{"formula": "2H-Ge", "case": "+1% uniaxial strain along [11-20]", "xc": "PET-OMAD-S (machine-learned potential)", "remark": "without LO-TO splitting", "top optical phonon [cm-1]": 283, "expt.": "unstrained Ge (4-layer polytype, P63/mmc): highest zone-centre phonon = 299 cm⁻¹ (powder, Raman)"}
{"formula": "GeTeO4", "sg": "Cmmm", "case": "on the lattice of SnTeO4", "xc": "rSCAN", "calculated band gap [eV]": 0.4}